Computed values

With r2SCAN, we obtain for Cu3Au-type Ni₃Pt (remark: doubtful: it includes the strain energy of another functional's geometry) a formation energy from the elements of -0.1 eV per atom. Calculations on orthorhombic AsMoP (Cmc2₁) with PBEsol (remark: doubtful: it includes the strain energy of another functional's geometry) yield a formation energy from the elements of -0.5 eV per atom. With LDA, we obtain for monoclinic Al₃Ga₂N₆Sc (C2/m) a formation energy from the elements of -1.2 eV per atom. Calculations on monoclinic Pb₅Se₄Te (C2/m) with PBEsol yield a formation energy from the elements of -0.5 eV per atom. Calculations on orthorhombic BrCl₂CsPb (Pmn2₁) with PBEsol yield a formation energy from the elements of -1.5 eV per atom. Calculations on tetragonal NbRu₆Ti₅ (I4/mmm) with SevenNet-0 (machine-learned potential) yield a formation energy from the elements of -0.7 eV per atom. Calculations on monoclinic Bi₂Sb₄Se₆Te₃ (C2/m) with PBE+D3(BJ) yield a formation energy from the elements of -0.2 eV per atom. Calculations on tetragonal Pb₂Se₃Sn (I4/mmm) with r2SCAN yield a formation energy from the elements of -0.6 eV per atom. With PBEsol, we obtain for hexagonal titanium aluminide (TiAl) (P-6m2) (remark: doubtful: it includes the strain energy of another functional's geometry) a formation energy from the elements of -0.3 eV per atom. Measurements on TiAl (P4/mmm) find a formation enthalpy of -70.2 kJ/mol. With r2SCAN+rVV10, we obtain for a sheet of BiSbSeTe2 (C2/m) (1 layer) (remark: doubtful: it includes the strain energy of another functional's geometry) a formation energy from the elements of -0.2 eV per atom. With LDA, we obtain for Pb3S2Se (Immm) (remark: doubtful: it includes the strain energy of another functional's geometry) a formation energy from the elements of -0.6 eV per atom. Calculations on RhCoPtAl3 (Immm) with LDA (remark: doubtful: it includes the strain energy of another functional's geometry) yield a formation energy from the elements of -0.9 eV per atom. With PET-MAD-S 1.6+D3(BJ) (machine-learned potential), we obtain for a 2D slab of trigonal GaInS₂ (P3m1) (layer number N = 1) a formation energy from the elements of -0.7 eV per atom. With LDA, we obtain for cubic BiCl₁₂Y₃ (Im-3m) a formation energy from the elements of -2.1 eV per atom. With vdW-DF-C09, we obtain for ε-Ag3Sn (Pmmn) (remark: doubtful: it includes the strain energy of another functional's geometry) a formation energy from the elements of 0.0 eV per atom. When it is measured, the formation enthalpy is -18.76 kJ/mol (298.15 K, solid-state EMF at 327-427 K). Calculations on monoclinic Br₂ClH₂KO (Pc) with MACE-MPA-0 (machine-learned potential) yield a formation energy from the elements of -1.1 eV per atom. With PBEsol, we obtain for monoclinic GeN₄SiZn₂ (Pc) a formation energy from the elements of -0.6 eV per atom. Calculations on PdAu (R-3m) with PBE (remark: doubtful: it includes the strain energy of another functional's geometry) yield a formation energy from the elements of 0.0 eV per atom. With SevenNet-0 (machine-learned potential), we obtain for orthorhombic Mg₃O₃SZn (Amm2) a formation energy from the elements of -1.9 eV per atom. With LDA, we obtain for orthorhombic Mg₃NP (Pnma) (remark: doubtful: it includes the strain energy of another functional's geometry) a formation energy from the elements of -1.0 eV per atom. With LAK, we obtain for orthorhombic O₄Sn₃Zn (Pmm2) (remark: doubtful: it includes the strain energy of another functional's geometry) a formation energy from the elements of -1.4 eV per atom. Calculations on hexagonal K₂NaSb (P6₃mc) with PBEsol yield a formation energy from the elements of -0.4 eV per atom. With optB86b-vdW, we obtain for a 2D slab of monoclinic HfS₂Se₂Sn (Pm) (layer number N = 1) (remark: doubtful: it includes the strain energy of another functional's geometry) a formation energy from the elements of -0.9 eV per atom. Calculations on NbZrN2 (P-6m2) with r2SCAN (remark: doubtful: it includes the strain energy of another functional's geometry) yield a formation energy from the elements of -1.6 eV per atom.